{"compound": "ordered CuSn0.5Si0.5As2", "space_group": "I-42m", "method": "r2SCAN", "formation energy [eV per atom]": -0.05}
{"compound": "AlGa11", "space_group": "Cm", "method": "PET-OMAD-S (machine-learned potential)", "elastic Debye temperature [K]": 248.1}
{"compound": "L12 Pt3Sn", "space_group": "Pm-3m", "method": "PBEsol", "formation energy [eV per atom]": -0.40, "observed": "formation enthalpy = -200.8 kJ/mol, or -0.5204 eV/atom (298 K, direct calorimetry)"}
{"compound": "Sr2BaPbS4", "space_group": "P2/m", "method": "PET-OMAD-S (machine-learned potential)", "remark": "without LO-TO splitting", "highest zone-center phonon frequency [cm⁻¹]": 242}
{"compound": "AsGaIn2PSb", "space_group": "Cm", "system": "under +3.38% shear between [100] and [010]", "method": "PET-MAD-S 1.6 (machine-learned potential)", "remark": "without LO-TO splitting", "highest zone-center phonon frequency [cm⁻¹]": 334}
{"compound": "baddeleyite-type HfO2", "system": "uniaxial strain ∥ [100]: -3.6%", "method": "PBEsol", "lowest optical phonon at the zone centre (negative if imaginary) [cm⁻¹]": 133.1, "mean lattice thermal conductivity at 300 K [W/(m K)]": 13.97, "mean lattice thermal conductivity at 300 K with a single isotope of each element [W/(m K)]": 14.03, "observed": "unstrained HfO2 (monoclinic, P21/c): thermal conductivity = 1.14 W/(m K)"}
{"compound": "Cd3HgTe7Zn3", "space_group": "R3m", "method": "r2SCAN", "calculated smallest direct gap [eV]": 0.720}
{"compound": "CdPb2Se3", "space_group": "P-3m1", "method": "PBEsol0", "calculated band gap [eV]": 1.32}